Volume: calculated and measured

SrLa6OsI12 (R-3): calculated: r²SCAN+rVV10 42.19 Å³/atom | expt.: 42.43 Å³/atom (diffraction)
PbBi2S4 (Pnma): calculated: LDA 23.7 Å³/atom; HSE06 26.2 Å³/atom; optB88-vdW 25.54 Å³/atom; r2SCAN 26.09 Å³/atom; PBEsol 24.37 Å³/atom | expt.: 25.03 Å³/atom (diffraction); 25.19 Å³/atom (diffraction)
BaGa2As2 (P21/c): calculated: PBE 26.86 Å³/atom; PET-MAD-S 1.6 (machine-learned potential) 25.89 Å³/atom; r2SCAN 25.99 Å³/atom; HSE06 26.04 Å³/atom; PBEsol 25.33 Å³/atom | expt.: 25.62 Å³/atom (200 K, diffraction)
C6H3N3O9 (P21): calculated: r²SCAN+rVV10 10.16 Å³/atom | expt.: 10.94 Å³/atom (293 K, diffraction)
CsCrUO6 (P21/c): calculated: r²SCAN+U 17.43 Å³/atom | expt.: 17.05 Å³/atom (293 K, diffraction)
olivine LiFePO4: calculated: LDA 9.71 Å³/atom; r2SCAN 10.29 Å³/atom; HSE06 10.4 Å³/atom; LAK 10.5 Å³/atom; RPBE 11.11 Å³/atom | expt.: 10.40 Å³/atom (293 K, diffraction); 10.41 Å³/atom (293 K, diffraction); 10.41 Å³/atom (diffraction); 10.39 Å³/atom (293 K, diffraction)
Na2BaCuV2O8 (C2/c): calculated: r2SCAN 13.33 Å³/atom; r²SCAN+U 13.35 Å³/atom | expt.: 13.44 Å³/atom (diffraction)
BeO (P42/mnm): calculated: LDA+U 6.954 Å³/atom; LDA 7.041 Å³/atom; PBE 7.276 Å³/atom; HSE06 7.074 Å³/atom; PBEsol 7.149 Å³/atom | expt.: 6.97 Å³/atom (diffraction)